Calculations on monoclinic TaNbAs4 (Cm, monoclinic) (uniaxial strain ε = -3% along [001]) with MACE-MPA-0 (machine-learned potential) yield a volume per atom of 17.9 Å³ per atom.
Calculations on B2 RuZr with TM yield a volume per atom of 17.2 Å³ per atom. As measured, it has a volume of 17.16 Å³/atom (diffraction).
With r²SCAN+rVV10, we obtain for trigonal Hf2SiS6 (P-31m, trigonal) a me* of 0.41 m_0.
Calculations on monoclinic C2Cl4S2 (P2_1/c, monoclinic) with r²SCAN+D3(BJ) yield a lowest zone-center optical phonon frequency (negative if imaginary) of 13.23 1/cm.
Calculations on tetragonal KCaBi (P4/nmm, tetragonal) with r2SCAN yield a lattice parameter along the a axis of 5.394 Å, a c-axis lattice parameter of 8.426 Å, a ρ_calc of 3.904 g/cc, a mean NN distance of 3.342 Å and a mean bond length at the Bi site for 5-fold coordination of 3.292 Å.
Calculations on CeIrCoO6 (P312) with MACE-MPA-0 (machine-learned potential) yield a volume per atom of 12.3 Å³ per atom.
With TASK, we obtain for ScRuCo2C (P4/mmm) (+2% biaxial strain in the (001) plane) a net magnetic moment μ of 0.34 μB/atom.
With GLLB-SC, we obtain for rhombohedral MgZnS2 (R3m, rhombohedral) a calculated electronic band gap of 4.21 eV.
Calculations on rock-salt MgSe (Fm-3m) (-1.5% uniaxial strain along [111]) with PBEsol yield a volume per atom of 20.0 Å³ per atom.
With HLE16, we obtain for tetragonal Ca4BiTe2I (I4/mmm, tetragonal) a me* of 0.52 m_0.
With HSE06, we obtain for Y2Ge2O7 (C2/m) a calculated electronic band gap of 5.91 eV.
With optB88-vdW, we obtain for Sr2ZnCd3Al2Si2 (C2) (remark: doubtful: it includes the strain energy of another functional's geometry) a formation enthalpy of -0.29 eV/atom.
With r2SCAN, we obtain for rhombohedral ZrMo4VN6 (R3, rhombohedral) a room-temperature resistivity of 54.6 uOhm cm.
Calculations on tetragonal NiRh2Ga3 (P4/mmm, tetragonal) with BLYP yield a near-Fermi-level density of states (DOS, window half-width ≈ 0.2 eV) of 0.515 states/eV per atom.
With PET-OMat-S (machine-learned potential), we obtain for tetragonal SrNiZnAl2 (I4mm, tetragonal) (with the lattice vectors of SrPtZnAl2) a lowest zone-center optical phonon frequency (negative if imaginary) of 104.9 1/cm.
Calculations on shcherbinaite (vanadium pentoxide) with PBEsol (remark: without LO-TO splitting) yield a maximum zone-center phonon frequency (no LO-TO splitting) of 1032 1/cm. When it is measured, the highest zone-centre phonon is 996 cm⁻¹ (layered V2O5 (PDF 41-1426), powder, operando Raman spectroscopy).
With PBEsol, we obtain for orthorhombic BaAg2As4 (Fddd, orthorhombic) (remark: without LO-TO splitting) a maximum zone-center phonon frequency (no LO-TO splitting) of 234 1/cm.
With MS2, we obtain for tetragonal BaIr2P2 (I4/mmm, tetragonal) a formation enthalpy of -0.79 eV/atom.
Calculations on monoclinic sulfuric acid (C2/c, monoclinic) (pressurized to 1.5 GPa) with rVV10 yield a lowest zone-center optical phonon frequency (negative if imaginary) of 53.07 1/cm.
With r2SCAN, we obtain for Ga6NP5 (Pmm2) a formation enthalpy of -0.44 eV/atom.
Calculations on orthorhombic BaCaCdP2 (Cmc2_1, orthorhombic) with mBEEF (remark: doubtful: it includes the strain energy of another functional's geometry) yield a formation enthalpy of -1.07 eV/atom.
With HSE06, we obtain for monoclinic RhTeS2 (C2/m, monoclinic) a transverse wave speed cT in a polycrystalline solid of 1.591 km/s and an elastic-constant Debye temperature TD of 195.5 K.
With HSE06, we obtain for Y2Ru4Ge2AsP (Amm2) a calculated electronic band gap of 0.00 eV.
Calculations on tetragonal CsNaOsO4 (I-4, tetragonal) (-1.5% biaxial strain in (100), no Poisson relaxation) with PBEsol yield a lowest zone-center optical phonon frequency (negative if imaginary) of 72.50 1/cm, an average high-frequency dielectric constant of 2.686 and a direction-averaged n(0) of 1.639.